* Fe$_5$Co$_3$PdNi(110) slab [P4mm], 7.6 Å slab: HSE06 (remark: doubtful) spin polarisation near the Fermi level 0.05 %
* Fe$_{11}$Si$_5$ [Pm-3m], Si-site Ge (GeSi) (site 2 of 3), site fraction 1/10: PBEsol (remark: doubtful: the average over energy may be far from the value at the Fermi level itself, and can even change the other way) spin polarisation near the Fermi level 36.66 %
* Fe$_5$Ni(010) slab [C2/m], 7.3 Å slab: HSE06 (remark: not the ground state) spin polarisation near the Fermi level -35.60 %, largest spin moment on one atom 3.238 μB
* Ta$_3$Nb$_4$Mn(110) slab [P4/mmm], 6.8 Å slab: HSE06 spin polarisation near the Fermi level -14.84 %, largest spin moment on one atom 4.039 μB
* FeCo$_2$ [P2$_1$/m]: HSE06 spin polarisation near the Fermi level -56.40 %, largest spin moment on one atom 2.986 μB
* Ba2CaRuO6 [Fm-3m]: HSE06 (remark: not the ground state) spin polarisation near the Fermi level 100 %, largest spin moment on one atom 1.309 μB
* PtNi2Cu3 [R-3m], (0001) surface, 12.5 Å film: PBEsol (remark: doubtful) spin polarisation near the Fermi level -51.81 %
* Ba2DyNbO6 [Fm-3m], Mo substituting for Nb, 1 in 4: PBEsol spin polarisation near the Fermi level -93.70 %, net spin moment of the cell 19 μB
* tetragonal MnV$_2$O$_4$ [I4$_1$/amd]: r²SCAN+rVV10 (remark: not the ground state) spin polarisation near the Fermi level 98.95 %, largest spin moment on one atom 4.137 μB; vs measured: MnV2O4 (Fd-3m): ordered moment 4.2 μB (for Mn, roughly, at 5 K, by neutron diffraction, on a powder)
* Mg$_7$TiH$_{16}$ [Fm-3m], neutral Mg interstitial (Mg$_{i}$), 24 atoms per supercell: HSE06 (remark: doubtful) spin polarisation near the Fermi level -58.12 %
* PdNiAu6 [I4/mmm], (100) surface, 4.0 Å film: PBEsol (remark: doubtful) spin polarisation near the Fermi level -66.09 %
* MnNi$_2$Ga$_3$(110) slab [P4/mmm], 7.7 Å slab: r2SCAN spin polarisation near the Fermi level -7.43 %, largest spin moment on one atom 3.961 μB
* Mg$_2$ZrNi$_9$ [R-3m], Zr-site Ti (TiZr), site fraction 1/4: vdW-DF2 (remark: doubtful) spin polarisation near the Fermi level -0.45 %, net spin moment of the cell 0.245 μB, largest spin moment on one atom 0.008 μB
* MnFe$_2$Ni$_3$(010) slab [Amm2], 5.2 Å slab: r2SCAN (remark: doubtful) spin polarisation near the Fermi level -75.28 %
* MgYPd$_5$P$_2$ [P4/mmm], Pd-site Co (CoPd) (14-fold site), site fraction 1/20: r2SCAN spin polarisation near the Fermi level -2.79 %
* HfZrV$_2$Se$_8$ [C2/m]: r²SCAN+D3(BJ) (remark: doubtful: differences from other cells or methods may come from unequal k-meshes, smearings or other settings) spin polarisation near the Fermi level 69.16 %